trigonal Zn2CaP2 [P-3m1], [0001] axis strained by -3%, remaining dimensions unchanged
functional: PBEsol
remark: doubtful
static dielectric constant κ: 18.1

zinc blende ZnS [F-43m], -2% axial strain in the [111] direction
functional: PBEsol
strain energy: 3.075 meV per atom
uniaxial normal stress (compression negative): -2.419 GPa

wurtzite-derived magnesium germanium nitride, (001)-plane biaxial strain: -1.5%
functional: PBE
lowest q = 0 optical phonon frequency ν_opt (minus sign if imaginary): 154.4 1/cm
orientationally averaged electronic relative permittivity εr,∞: 4.968
mean long-wavelength refractive index: 2.229

orthorhombic AgNa3S2 [Ibam], (001)-plane biaxial strain: +1%
functional: PBEsol
remark: without LO-TO splitting
top zone-centre optical mode: 315 1/cm

14H-silicon carbide, +1.6% axial strain in the [1-100] direction
functional: PBEsol
conduction-band effective mass: 0.44 m_0
experiment: unstrained SiC (phase not stated): electron mass 0.6 m_e

iodine, sheet
functional: HSE06
remark: doubtful: this k-mesh is coarse for a metal
vacuum work function: 6.03 eV

R8 germanium [R-3]
functional: GFN1-xTB (tight binding)
mean atomic volume: 22.4 Å³ per atom
experiment: Ge (Fd-3m): volume 22.64 Å³/atom (298 K, diffraction)

monoclinic indium disilicate [C2/m]
functional: HSE06@PBE
calculated band gap Eg: 4.65 eV

CaNi5 [P6/mmm]
functional: PBE
N(E) within ~0.2 eV of EF: 1.202 states/eV per atom
DOS spin polarization near EF: -55.51 %
maximum site-projected spin moment: 0.499 Bohr magnetons

AuCuSn2 [Pnnm]
functional: SevenNet-0 (machine-learned potential)
mean atomic volume: 21.5 Å³ per atom

monoclinic AlGaSc2N4 [Cm]
functional: PET-OMat-S (machine-learned potential)
mean atomic volume: 10.4 Å³ per atom

CoAgSnSb [Pmn21]
functional: AM05
magnetization M: 0.06 μB/atom